DFT results

With r2SCAN, we obtain for S3 Sc2 Y1 (P-3m1) a cell volume per atom of 18.9 Å³/atom.
Calculations on O5 Ta1 V1 (Pmc21) with HSE06 yield a computed band gap of 3.00 eV.
Calculations on Fe (Fm-3m) with rMS-RPBEl (remark: doubtful) yield a cell volume per atom of 12.0 Å³/atom. As measured, it has a volume of 11.58 Å³/atom (diffraction).
With PBEsol, we obtain for Ag1 Al5 Ni2 (Imm2) a cell volume per atom of 13.9 Å³/atom.
With RPA@r²SCAN, we obtain for CdO (F-43m) an energy relative to wurtzite of 19.96 meV/atom.
With r²SCAN+rVV10, we obtain for Mo1 Te4 W1 (Amm2) a crystal density of 8.268 g/cm³, a nearest-neighbor distance averaged over all atoms of 2.723 Å, a lattice parameter a of 3.558 Å, a unit-cell parameter b of 14.55 Å, a cell parameter along the c axis of 6.131 Å and a mean bond length between the Te site and its 3 nearest neighbours of 2.725 Å.
Calculations on Mo4 W3 (Fmm2) (+1.6% uniaxial strain along [001], other dimensions held) with MACE-MPA-0 (machine-learned potential) yield an E_strained − E_unstrained of 6.112 meV/atom and an axial stress under uniaxial loading (tensile positive) of 7.520 GPa.
With HSE12, we obtain for BiTe (bismuth monotelluride) (F-43m) a computed band gap of 0.00 eV.
Calculations on Mo1 S4 W1 (P-6m2) (P-6m2 order with 0% unlike pairs) with rev-vdW-DF2 yield a cell volume per atom of 17.9 Å³/atom.
With PBEsol, we obtain for Fe1 Ni1 Pd2 (P2/m) (at 8 GPa) a lattice parameter a of 4.451 Å, a unit-cell parameter b of 2.643 Å, a cell parameter along the c axis of 4.562 Å, a crystal density of 10.79 g/cm³, a nearest-neighbor distance averaged over all atoms of 2.578 Å and a shortest Pd nearest-neighbour distance of 2.578 Å.
With r²SCAN+D3(BJ), we obtain for Bi3 Se4 (R-3m) (-3% biaxial strain in the (0001) plane) a cell volume per atom of 28.7 Å³/atom. Experiment gives unstrained Bi3 Se4 (R-3m) a volume of 29.67 Å³/atom (diffraction).
Calculations on VPt3Se6Te2 (P3m1) (+2% uniaxial strain along [11-20], other dimensions held) with PBEsol+DMFT yield a computed band gap of 0.00 eV.
Calculations on Pb5HgSe6 (C2/m) (+1.5% biaxial strain in the (001) plane) with HSE06 yield a computed band gap of 0.66 eV.
With HSE06, we obtain for LaCr12 (I4/mmm) (remark: doubtful: a missing or small moment may come from starting with too little spin, or none) a DOS within ~0.4 eV of E_F of 0.615 states/eV per atom.
With PBEsol, we obtain for Cd2 Se1 Te3 Zn2 (P3m1) a ΔH_f of -0.39 eV per atom.
Calculations on Cd2 Hg3 S2 Te3 (Imm2) (at 6 GPa) with WC yield a DOS within ~0.2 eV of E_F of 0.339 states/eV per atom.